Computed values

Formula	Symmetry	System	experiment	Functional	Remark	Result
MgNi2O4	P4122	-	-	r2SCAN+U	-	theoretical minimum vertical gap between the valence and conduction bands 0.76 eV
Ni4MnO5	R-3m	temperature: 300	-	r2SCAN+U	-	4-phonon to total scattering rate ratio τ_4ph⁻¹/τ_tot⁻¹ for heat-carrying modes (phonon BTE, r2SCAN+U, 300 K) 8.0 %; r2SCAN+U BTE phonon MFP at 50% thermal conductivity accumulation at 300 K 66.2 nm
Cs4NiO4	I-4	-	-	r2SCAN+U	-	formation enthalpy -1.19 eV per atom
CaGe3Te4	R3m	temperature: 600, bands: hse06, carriers: holes, doping: 19	-	r2SCAN's bands fitted to HSE06's (with spin-orbit coupling)	-	Eg of the adopted band structure in HSE06 with spin-orbit interaction 0.96 eV
AgSbTe2	R3m	-	AgSbTe2 (P4/mmm): volume 27.91 Å³/atom (293 K, diffraction)	r2SCAN+rVV10	-	V/N 31.4 A^3/atom
CoNi2	P-3m1	-	-	DFT-r2SCAN	-	mass per unit volume 9.23 g/cm³; energy relative to competing phases 19 meV atom⁻¹; cohesive energy Ec 4.68 eV per atom; electronic DOS g(EF) 0.98 per eV per atom
AgGe2Br5	C2/m	-	-	a fit to the RPA's screening (on r2SCAN's bands)	-	range-separation parameter 1.18 Å⁻¹
SrPt2AuO6	Cmmm	spin-orbit: if heavy	-	the bands' velocities (r2SCAN, with PBEsol's spin-orbit correction)	-	plasma frequency (r2SCAN, with any SOC correction) 1.98 eV
RbNa2PO4	Pna21	-	-	DFT-r2SCAN	-	V/N 14.4 A^3/atom
BiZn2AlTe2	P3m1	-	-	r2SCAN+rVV10	-	V/N 29.4 A^3/atom
Li2Ca4SbAsO2	P4/mmm	(100) facet	-	r2SCAN+rVV10	-	ionization potential 2.23 eV
MgHg2Se3	Cmc21	-	-	DD-RSH-CAM with spin-orbit coupling	-	theoretical energy gap 1.41 eV
Mg3ZnTi4O12	R3	temperature: 300	-	DFT-HSE06	-	κph at 300 K along the most thermally conductive direction, from the BTE at the HSE06 level 6.34 W/(m·K); mean phonon thermal conductivity κph at 300 K for isotopically pure material (Boltzmann transport, HSE06) 6.21 W/(m·K); fractional four-phonon scattering rate Γ4/Γ_tot of heat-carrying phonons at 300 K from the HSE06 Boltzmann transport equation (BTE) 7.8 %; phonon mean free path at which the normalized cumulative κL reaches 0.5 (BTE with HSE06, T = 300 K) 52.3 nm; lattice contribution to the a-axis thermal conductivity at 300 K (HSE06 + BTE) 6.34 W/(m·K); lattice thermal conductivity along the b axis at 300 K from the Boltzmann transport equation with HSE06 6.34 W/(m·K)
PbHfO3	R-3	-	-	DFT-r2SCAN	-	shear modulus of elasticity 23 GPa; Young modulus 58 GPa
Ruddlesden–Popper Sr3Sn2O7	Cmc21	-	-	DFT-r2SCAN	-	total magnetic moment per atom 0.00 Bohr magnetons per atom
Sc3Ga4O10	R-3m	-	-	DFT-r2SCAN	-	compression modulus 98 GPa
Pd5Ag3Au4	P-4m2	(113) facet	-	DFT-r2SCAN	-	vacuum work function 5.04 eV
Tl11Nb3O12(TeO3)	R3	-	-	an independent-particle absorption spectrum (r2SCAN, shifted to HSE06's gap)	-	theoretical absorption onset offset E_onset − Eg 0.20 eV; refractive-index anisotropy at 589 nm 0.012; RI at 589 nm 2.17
LiGa6Si	R-3m	temperature: 900, bands: hse06, carriers: electrons, doping: 19	-	r2SCAN's bands fitted to HSE06's (with spin-orbit coupling)	-	Eg of the adopted band structure in HSE06 with spin-orbit interaction 0.52 eV
Li2AuSn	F-43m	wavelength: 633, thickness: 10	-	DFT-PBEsol	-	smallest eigenvalue of the plasma frequency tensor 6.75 eV; median-to-maximum ratio of the plasma frequencies along the three principal axes 1; width of the transparency window above the lowest plasmon 0.00 eV; reflectance at 633 nm 66 %; −ε1/ε2 at 633 nm 1.77; lightness in CIE L*a*b* colour space 56
HfRhSi	P-62m	-	-	DFT-PBEsol	-	formation enthalpy -1.09 eV per atom
Sm2O2(O2)	P-3m1	-	-	DFT-HSE06	4f levels left out	theoretical minimum vertical gap between the valence and conduction bands 4.91 eV
HgTaO3	P41212	-	-	DFT-r2SCAN	-	compression modulus 118 GPa
BaSe2	C2/c	temperature: 600, bands: hse06, carriers: electrons, doping: 19	-	phonons at Γ and the response to a field (r2SCAN+rVV10)	-	relative permittivity εr (static, AMSET input) 11.3; effective phonon energy for polar optical scattering 16 meV